crystal, space group, case, theory, remark, result, measured
TaWGe, P-62m, "(10-10) surface, 12.2 Å film", r2SCAN+SOC, -, vacuum work function 4.6 eV, -
cadmium zinc sulfide (Cd5Zn3S8), No. 156, "neutral Vac_Zn (site 2 of 3), supercell size: 48 atoms, reference: pure elements", r²SCAN, -, formation energy 4.7 eV, -
titanium aluminum vanadium carbide (TiAlV2C4), No. 12, "(010)-oriented surface, 7.4 Å thin film", r2SCAN-L, -, vacuum work function 4.5 eV, -
titanium bismuth phosphide (Ti6Bi2P), No. 189, "(10-10)-oriented surface, 18.8 Å thin film", r²SCAN, -, mean distance to the closest neighbouring atom 2.591 angstrom; slab thickness d between the centres of the outermost atoms 17.03 angstrom; shortest interatomic distance 2.449 angstrom, -
CoAgAl, I4mm, -, MACE-MPA-0 (machine-learned potential), -, volume 14 Å³ per atom, -
PdAl2 intermetallic, No. 225, "W_Pd, 1 in every 16 substituted", TM, doubtful: it includes the strain energy of another functional's geometry, ΔE_sub 3.9 eV, -
calcium lanthanum copper silicide (CaLa2Cu4Si4), No. 71, "neutral Vac_Si (3-fold site), cell size N_atoms = 33", r2SCAN+SOC, -, DOS within ~0.4 eV of EF 0.431 states/eV per atom, -
NdTe2, P4/nmm, -, optPBE-vdW, -, volume 32 Å³ per atom, volume 29.30 Å³/atom (diffraction)
Sc8CS4, No. 166, "Zr_Sc (4-fold site), 12.5% Zr-doped", TM, -, DOS within ~0.4 eV of EF 0.565 states/eV per atom, -
CuAu-type NiPt, -, "Zn_Pt, 1 in every 16 substituted", PBEsol, -, DOS within ~0.4 eV of EF 1.475 states/eV per atom; spin polarization near the Fermi level -32.29 %; net μ_spin per cell 14.73 μ_B; maximum spin magnetic moment on a single atom 0.663 μ_B, -
cadmium mercury sulfide (CdHg2S3), No. 9, "(010)-oriented surface, 18.6 Å thin film", HISS+SOC, -, calculated minimum direct band gap 1.702 eV, -
hafnium tantalum tungsten carbide (HfTaW2C4), No. 2, -, r²SCAN, -, volume 11 Å³ per atom, -